At the MACE-MPA-0 (machine-learned potential) level, LuCuOS [R-3m] shows an incompressibility of 117 GPa.
According to DFT (r2SCAN), Pb3SiGe4 [R3m] (on the lattice of Sn3SiGe4) has a mean NN distance of 2.534 angstrom and a mean distance between the lead site and the 4 closest atoms of 2.747 angstrom.
At the rVV10 level, H2SeCl [P1] (at 4 GPa) (remark: without LO-TO splitting) shows an ω_max(Γ) of 2222 cm^-1.
According to DFT-PBEsol, Cd3Al3Bi3SeS2 [Cm] has a min. optical phonon freq. at Γ (imag. as negative) of 36.35 cm^-1.
According to DFT (r2SCAN), Ti2Al3 [C2/m] has a ρ(300 K) of 62 micro-ohm cm.
According to DFT (r2SCAN), SnGe2SiO8 [Immm] has an E_form of -2.0 eV per atom.
According to hybrid DFT (HSE06), α-Ti [P63/mmc] (-1.2% biaxial strain in the (10-10) plane) has a min. optical phonon freq. at Γ (imag. as negative) of 79.99 cm^-1.
As measured, unstrained BiAsO4 (I41/a) has a volume of 12.58 Å³/atom (diffraction). At the DFT-PBEsol level, tetrarooseveltite (BiAsO4) (-1.5% biaxial strain in the (110) plane) shows a volume of 12 Å^3/atom.
According to hybrid DFT (HSE06), LiAgZnSiSe3Te [P1] has a computed minimum direct energy gap of 1.877 eV.
At the DFT (r2SCAN) level, AlBN2 [P3m1] (at 4 GPa) shows a volume of 8 Å^3/atom.
According to RPA@r²SCAN, Zr2SiGeTeSe [Pmm2] has a mixing energy relative to Zr2Si2TeSe and Zr2Ge2TeSe in the P4mm structure of 1.628 meV per atom.
According to sX-LDA, ordered Cd0.25Hg0.25Zn0.5S [Cm] has a computed minimum direct energy gap of 1.725 eV.
At the MS0 level, Sb2Se5 [Fdd2] (remark: doubtful: it includes the strain energy of another functional's geometry) shows an E_form of -0.1 eV per atom.
According to DFT-PBEsol, Cu2HgPbSSe3 [Cm] (on the lattice of Cu2HgGeSSe3) has a min. optical phonon freq. at Γ (imag. as negative) of 11.99 cm^-1.
Experimentally, AgInTe2 (I-42d) at ambient pressure has a smallest direct gap of 1.12 eV (300 K, absorption). According to hybrid DFT (HSE06), AgInTe2 [I-42d] (at 1.5 GPa) has a computed minimum direct energy gap of 1.062 eV.
At the BEEF-vdW level, ZrTiNSe [P-6m2] shows an E_form of -1.4 eV per atom.